Computed values

Calculations on Cu2O (Cmcm) with HSE12s yield a calculated electronic band gap of 2.26 eV. As measured, Cu2O (Pn-3m) has a band gap of 2.17 eV.
With HISS, we obtain for the (110) face of Cu4Pt5W (P4/mmm) (7.8 Å film) a calculated electronic band gap of 0.00 eV.
Calculations on Pd2Ti (C2/m) with HISS yield a calculated electronic band gap of 0.00 eV.
Calculations on the (11-20) face of CGePb2 (R3m) (8.1 Å film) with r²SCAN (remark: doubtful: the gap is so narrow that the bands may be crossed or inverted) yield a calculated electronic band gap of 0.07 eV.
Calculations on BeSeTeZn (P3m1) with GW (G0W0@r²SCAN) yield a calculated electronic band gap of 2.75 eV.
With HSE, we obtain for a film with its surfaces parallel to the (010) planes of O4TaTi (about 11 Å thick (on the ordered crystal's own axes), with S for the outermost O) (remark: doubtful) a calculated electronic band gap of 1.39 eV.
With GGA-PBEsol, we obtain for the (0001) face of NOZr3 (R-3) (10.4 Å film) a calculated electronic band gap of 0.00 eV.
With HSE, we obtain for the (11-20) face of AsFrZn (P-6m2) (4.2 Å film) a calculated electronic band gap of 1.62 eV.
With HISS, we obtain for the (010) face of HOSeY (P2_1/m) (11.8 Å film) a calculated electronic band gap of 3.79 eV.
With vdW-DF3-opt1, we obtain for La2PtSi (P2_1/m) a calculated electronic band gap of 0.00 eV.
With HSEsol, we obtain for the (110) face of Ir2Si (Fm-3m) (11.9 Å film) a calculated electronic band gap of 0.00 eV.
With HISS, we obtain for HfZrS2Se2 (P21/m) a calculated electronic band gap of 1.69 eV.
Calculations on the (111) surface of In3Sn (Pm-3m) (13.6 Å film) with DFT-LDA yield a calculated electronic band gap of 0.00 eV. In experiments on bulk In3Sn (I4/mmm), the band gap is 0 eV (a metal, no gap).
Calculations on BaMoO4 (P21/m) with BLYP yield a calculated electronic band gap of 4.21 eV. In experiments on BaMoO4 (I41/a), the band gap is 4.43 eV (Urbach fit of absorption edge).
With HSE06@PBE, we obtain for HfO8Si3 (Immm) a calculated electronic band gap of 5.71 eV.
Calculations on Hf3La2Y2 (Amm2) with MS0 yield a calculated electronic band gap of 0.00 eV.
With HSE, we obtain for Hf2CrIn (P4/mmm) a calculated electronic band gap of 0.00 eV.
Calculations on the (001) surface of YNiAl3 (Pnma) (15.8 Å film) with HSEsol yield a calculated electronic band gap of 0.00 eV.
With r²SCAN, we obtain for the (110) surface of FeCoZn (I4mm) (10.1 Å film) a calculated electronic band gap of 0.00 eV.
With GGA-PBEsol, we obtain for the (010) face of Au3GeLa (Cm) (6.5 Å film) a calculated electronic band gap of 0.00 eV.
With GGA-PBEsol, we obtain for Mg2SSe (I-42d) a calculated electronic band gap of 2.83 eV.
Calculations on AgBaF6 (C2/m) with DFT-LDA yield a calculated electronic band gap of 0.00 eV.
Calculations on a film with its surfaces parallel to the (110) planes of Hf3Pt2Sc (about 8 Å thick (on the ordered crystal's own axes)) with mBEEF yield a calculated electronic band gap of 0.00 eV.
With HSE, we obtain for the (001) face of Ag2GeS4Sr (I222) (3.8 Å film) a calculated electronic band gap of 2.90 eV. Experiment gives bulk Ag2GeS4Sr (tetragonal Ag2BaGeS4 type, I-42m) a band gap of 1.73 eV (powder, diffuse reflectance).
With PBEsol+DMFT, we obtain for the (010) face of Cr2O3 (Immm) (5.8 Å film) (remark: not the ground state) a calculated electronic band gap of 1.63 eV. When bulk Cr2O3 (eskolaite, R-3c) is measured, the band gap is 3.5 eV.
Calculations on the (100) face of orthorhombic IrV (5.8 Å film) with HSE12s yield a calculated electronic band gap of 0.00 eV.
Calculations on the (010) face of CaO6Sr5 (C2/m) (16.1 Å film) with HSE yield a calculated electronic band gap of 2.85 eV.
Calculations on the (100) face of Br2CaClIn (Cmcm) (8.5 Å film) with HISS yield a calculated electronic band gap of 3.78 eV.
With HSE, we obtain for SrCaAu2Ga2 (P-3m1) a calculated electronic band gap of 0.00 eV.
Calculations on cubic spinel CdIn2O4 with sX-LDA yield a calculated electronic band gap of 2.36 eV.
With GGA-PBEsol, we obtain for the (0001) surface of Co3Zn2Ge2 (R-3m) (12.9 Å film) a calculated electronic band gap of 0.00 eV.
With SOGGA, we obtain for HfNb2Te6 (C2/m) a calculated electronic band gap of 0.00 eV.